formula, space group, case, theory, remark, result, experiment
VPtAl2, P4/mmm, -, r2SCAN-L, -, computed band gap 0.00 eV, -
CuSeO3, P-1, at 4 GPa, rVV10, not the ground state, volume 12.8 Å³/atom, CuSeO3 (P21/c) at ambient pressure: volume 13.36 Å³/atom (diffraction)
La4S2TeSeH4, C2/m, -, DFT-r2SCAN, -, hole mass (harmonic mean over directions) 0.758 m_e; highest zone-centre vibration of the computed cell 1061 cm⁻¹; energy of mixing from La2STeH2 and La2SSeH2 in the P-3m1 structure 11.12 meV/atom, -
Ta3W5, Im-3m, -, DFT-r2SCAN, -, density of states within about 0.2 eV of the Fermi level 0.501 states/eV per atom, -
WCo, Pmma, "under biaxial strain of +1.5% in the (001) plane, other dimensions fixed", DFT-HSE06, -, "density of states within about 0.2 eV of the Fermi level 0.646 states/eV per atom; mean Fermi velocity 4.951 10⁵ m/s; energy relative to the unstrained cell 13.44 meV/atom; mean in-plane stress, positive in tension 10.70 GPa", -
CaLaS2F, P4/nmm, -, DFT-r2SCAN, without LO-TO splitting, highest zone-center phonon 394 cm-1, -
Lu2O3, Pnma, on the lattice of Y2O3, DFT-PBEsol, -, lowest optical phonon at the zone centre (negative if imaginary) 27.84 cm⁻¹; mean electronic relative permittivity 4.916; long-wavelength refractive index (mean over directions) 2.217, "unstrained Lu2O3 (Ia-3): electronic permittivity 4, refractive index 1.9349 (at 589 nm)"
Al4NP3, Amm2, -, GFN1-xTB (tight binding), -, volume 19.4 Å³/atom, -
Ba2SnPbO6, C2/m, -2% uniaxial deformation along [100], PBEsol+D3(BJ), -, volume 14.8 Å³/atom, -
Ir2Rh2Cu, Cm, -, SOGGA, -, volume 13.2 Å³/atom, -
GdTaSbO, P4/nmm, -, DFT-HSE06, -, volume 19.9 Å³/atom, -
Ge5Pb3C6, Cm, -, MS-PBEl, doubtful: it includes the strain energy of another functional's geometry, formation energy 0.71 eV/atom, -